DFT results

Mn4CoRhGe4 (space group Pmm2); DFT (r2SCAN); volume: 14.9 Å³/atom
elpasolite-type Cs2KCuF6; DFT (PBE); density: 4.20 g/cm³; energy above competing phases: -73 meV/atom; cohesive energy: 3.59 eV/atom
cubic CaCr2S4 (space group Fd-3m); DFT (r2SCAN); energy of formation: -1.33 eV/atom
orthorhombic RbSrF3 (space group Pnma); DFT (r2SCAN); energy of formation: -3.65 eV/atom
tetragonal Ta2Mn2Fe (space group I4/mmm); DFT (r2SCAN); net moment: 0.00 μB/atom
monoclinic Zn(OH)Cl (space group P21); DFT (r2SCAN); net moment: 0.00 μB/atom
Ag3AsSe3 (space group R3c); r2SCAN+D4; density: 6.50 g/cm³; energy above competing phases: 15 meV/atom
MgCoH3 (space group Pm-3m); r2SCAN linear response; magnon bandwidth by linear response: 600 meV; Curie-Weiss temperature by linear response: -1400 K; magnon speed by linear response: 170.4 km/s
trigonal ErBr3 (space group P-31m); r2SCAN+rVV10; energy of formation: -2.12 eV/atom; vs observed: ErBr3 (R-3): formation enthalpy -835.9 kJ/mol (powder, 298.15 K, solution calorimetry in HCl)
Na2CuAlP2 (space group Ibam); PBEsol, on the structure from r2SCAN+rVV10, of the electrons alone, at long wavelengths; refractive index in PBEsol: 3.009; birefringence in PBEsol: 0.550
cubic MnCoIrGe (space group F-43m); DFT (r2SCAN); energy of formation: -0.35 eV/atom
triclinic MnSbF8 (space group P-1); r2SCAN+U+rVV10; energy of formation: -2.56 eV/atom